When CdSe (F-43m) is measured, a = 6.05 Å (sphalerite, 298 K). Calculations on zinc-blende cadmium selenide in F-43m, No. 216 with r²SCAN yield an a of 6.138 Å.
Calculations on trigonal ordered SnS0.25Se1.75 in P3m1, No. 156 with PBE+D3(BJ) yield an a of 3.819 Å and a unit-cell edge length c of 23.91 Å.
With PBE+D3(BJ), we obtain for a P(Se) center in hexagonal ordered AlSe0.5S0.5 in P-6m2, No. 187 (1 in 18) an a of 3.646 Å, a unit-cell edge length c of 15.95 Å, an average of the 3 shortest interatomic distances from the doping site of 2.300 Å and an atomic volume change ΔΩ/Ω0 of -0.377 %.
With GGA-PBEsol, we obtain for tetragonal Hf2TiN3 in I4/mmm, No. 139 an a of 3.123 Å and a unit-cell edge length c of 13.27 Å.
With GGA-PBEsol, we obtain for Mg substituting for Cd in CdO in F-43m (1 in 16) an a of 5.016 Å, an average of the 4 shortest interatomic distances from the doping site of 1.990 Å and an atomic volume change ΔΩ/Ω0 of -1.886 %.
With r²SCAN, we obtain for rhombohedral ordered Cd0.5Zn0.5S in R3m, No. 160 an a of 3.967 Å, a unit-cell edge length c of 19.71 Å, a density ρ of 4.485 g/cm^3, a ⟨dNN⟩ of 2.385 Å and a min. internuclear distance of 2.321 Å.
Calculations on tetragonal AlCu in P4/mmm, No. 123 (under +1.5% of biaxial strain in the (001) plane) with GGA-PBEsol yield an a of 2.860 Å and a unit-cell edge length c of 3.170 Å.
When RuAl (Pm-3m) is measured, a = 2.992 Å (quoted from Fleischer et al.) and the density is 7.95 g/cm³ (B2). With GGA-PBEsol, we obtain for B2 RuAl in Pm-3m an a of 2.976 Å, a density ρ of 8.066 g/cm^3, a ⟨dNN⟩ of 2.577 Å and an average distance between Ru and its 8 nearest neighbours of 2.577 Å.
With GGA-PBEsol, we obtain for trigonal InGaNSb in P3m1, No. 156 an a of 3.875 Å, a unit-cell edge length c of 6.588 Å, a density ρ of 6.209 g/cm^3, a ⟨dNN⟩ of 2.183 Å and a min. internuclear distance of 1.933 Å.
With r²SCAN, we obtain for Cu substituting for Ag (next to 12 Ag) in Ag3Al4 in I4/mmm (1 in 15) an a of 2.850 Å, a unit-cell edge length c of 28.07 Å, an average of the 12 shortest interatomic distances from the doping site of 2.858 Å and an atomic volume change ΔΩ/Ω0 of -0.993 %.
With GGA-PBE, we obtain for Ag2CuAl2 in Immm an a of 2.982 Å, a cell length b of 3.922 Å, a unit-cell edge length c of 13.59 Å, a density ρ of 6.962 g/cm^3, a ⟨dNN⟩ of 2.674 Å and a min. internuclear distance of 2.623 Å.
With GGA-PBE, we obtain for a Sn(In) center in trigonal InGaAlP3 in P3m1, No. 156 (1 in 4) an a of 4.009 Å, a unit-cell edge length c of 9.806 Å, an average of the 4 shortest interatomic distances from the doping site of 2.542 Å and an atomic volume change ΔΩ/Ω0 of 0.489 %.
Calculations on a Si(Al) center in orthorhombic GaAl2As3 in Imm2, No. 44 (25% Si) with GGA-PBEsol yield an a of 4.036 Å, a cell length b of 12.00 Å, a unit-cell edge length c of 5.660 Å, an average of the 4 shortest interatomic distances from the doping site of 2.411 Å and an atomic volume change ΔΩ/Ω0 of -0.662 %.
With r²SCAN, we obtain for Ti4GeSi7 in C2 an a of 4.816 Å, a cell length b of 8.269 Å, a unit-cell edge length c of 8.564 Å and a conventional unit-cell parameter β of 90.04 deg.
With r²SCAN, we obtain for a Cd(Mg) center in hexagonal MgGa3 in P6_3/mmc, No. 194 (1 in 6) an a of 5.916 Å, a unit-cell edge length c of 4.803 Å and an atomic volume change ΔΩ/Ω0 of 1.747 %.
Calculations on Sb substituting for Mo (site 2 of 4) in Mo4Se5S3 in Cm (1 in 8) with r2SCAN+D3(BJ) yield an a of 25.95 Å, a cell length b of 3.323 Å, a unit-cell edge length c of 5.770 Å, an average of the 6 shortest interatomic distances from the doping site of 2.631 Å and an atomic volume change ΔΩ/Ω0 of 3.756 %.
Measurements on LuAl2 (Fd-3m) find a = 7.742 Å (Cu2Mg type). With r²SCAN, we obtain for cubic Laves phase LuAl2 in Fd-3m, No. 227 an a of 7.708 Å.
Calculations on trigonal NbMoSSe3 in P3m1, No. 156 with PBE+D3(BJ) yield an a of 3.311 Å and a unit-cell edge length c of 12.45 Å.
With GGA-PBEsol, we obtain for HfZrCN in R3m an a of 3.241 Å and a unit-cell edge length c of 15.89 Å.
With rev-vdW-DF2, we obtain for Sb substituting for Te (site 4 of 6) in WMo3Se2Te6 in P3m1 (1 in 18) an a of 3.473 Å, a unit-cell edge length c of 27.49 Å, an average of the 3 shortest interatomic distances from the doping site of 2.776 Å and an atomic volume change ΔΩ/Ω0 of -0.615 %.
Calculations on a Br(S) center in monoclinic ordered Cd0.25Zn0.75Se0.25S0.25Te0.5 in Cm, No. 8 (1 in 4) with GGA-PBE yield an a of 8.617 Å, a cell length b of 8.614 Å, a unit-cell edge length c of 6.023 Å, an average of the 4 shortest interatomic distances from the doping site of 2.893 Å and an atomic volume change ΔΩ/Ω0 of 3.437 %.
Calculations on hexagonal titanium nitride in P6_3/mmc, No. 194 with GGA-PBEsol yield an a of 2.911 Å and a unit-cell edge length c of 5.069 Å.
Calculations on Fe substituting for Co in CoAgCu2 in P3m1 (25% Fe) with r²SCAN yield an a of 2.640 Å, a unit-cell edge length c of 8.659 Å, an average of the 12 shortest interatomic distances from the doping site of 2.655 Å and an atomic volume change ΔΩ/Ω0 of 0.560 %.
With GGA-PBE, we obtain for Pd substituting for Pt (4-fold site) in LaPt2Si2 in P4/nmm (12.5% Pd) an a of 4.321 Å, a unit-cell edge length c of 9.895 Å, an average of the 4 shortest interatomic distances from the doping site of 2.539 Å and an atomic volume change ΔΩ/Ω0 of 0.033 %.
Calculations on B3N2As in Cm with GGA-PBE yield an a of 4.714 Å, a cell length b of 8.278 Å and a unit-cell edge length c of 3.516 Å.
Calculations on a vanadium-on-germanium substitution in rhombohedral NaLiGeTeO6 in R3, No. 146 (1 in 4) with r²SCAN yield an a of 5.087 Å, a unit-cell edge length c of 15.33 Å, an average of the 6 shortest interatomic distances from the doping site of 1.939 Å and an atomic volume change ΔΩ/Ω0 of 0.424 %.
With r²SCAN, we obtain for Zn substituting for P in Cs3P2Cl9 in P-3m1 (1 in 4) an a of 7.358 Å, a unit-cell edge length c of 9.002 Å, an average of the 3 shortest interatomic distances from the doping site of 2.180 Å and an atomic volume change ΔΩ/Ω0 of 0.043 %.
In the lab, TiC (Fm-3m) shows a = 4.328 Å (face-centred cubic) and a density of 4.9 g/cm³ (fibre). Calculations on rock-salt TiC in Fm-3m with r²SCAN yield an a of 4.333 Å, a density ρ of 4.889 g/cm^3, a ⟨dNN⟩ of 2.166 Å and a min. internuclear distance of 2.166 Å.
With GGA-PBE, we obtain for a Hf(Ta) center (site 1 of 2) in rhombohedral ordered Ta0.6Nb0.4C in R-3m, No. 166 (16.7% Hf) an a of 3.179 Å, a unit-cell edge length c of 38.94 Å, an average of the 6 shortest interatomic distances from the doping site of 2.293 Å and an atomic volume change ΔΩ/Ω0 of 1.073 %.
With GGA-PBEsol, we obtain for S substituting for P in K4ZnP2 in R-3m (1 in 8) an a of 5.589 Å, a unit-cell edge length c of 26.02 Å, a d_avg (doped site to nearest atom) of 2.202 Å and an atomic volume change ΔΩ/Ω0 of 0.653 %.
As measured, MgSiO3 (R-3) has a = 4.722, c = 13.56 Å (ilmenite, hexagonal setting, powder X-ray diffraction). With DFT-LDA, we obtain for akimotoite (MgSiO3) in R-3 an a of 4.701 Å and a unit-cell edge length c of 13.42 Å.
With GGA-PBE, we obtain for orthorhombic Ta2NbSi6 in C222, No. 21 an a of 4.807 Å, a cell length b of 8.329 Å, a unit-cell edge length c of 6.600 Å, a density ρ of 7.834 g/cm^3, a ⟨dNN⟩ of 2.583 Å and a min. internuclear distance of 2.566 Å.